DFT results

Crystal; Space group; Case; Functional; Remark; Result; expt.
C₄CrHfTi₂; Cm; -; PBEsol; -; "electronic density of states near the Fermi level (within about 0.4 eV) 0.428 states/eV per atom; spin polarization around the Fermi energy 25.58 %; maximum site-projected spin moment 0.937 μ_B"; -
Co₂Nb; Fd3̄m; -; PET-OMat-S (machine-learned potential); -; atomic volume 13 Å^3/atom; volume 12.95 Å³/atom (diffraction)
ordered Cd₀.₅Hg₀.₅Te; P3m1; (3+3) SL; HSE06; -; computed band gap 0.5 eV; -
Al₂MgSe₄; P4̄2m; -; SCAN; doubtful; hole conductivity effective mass (directional harmonic mean) 0.891 m0; -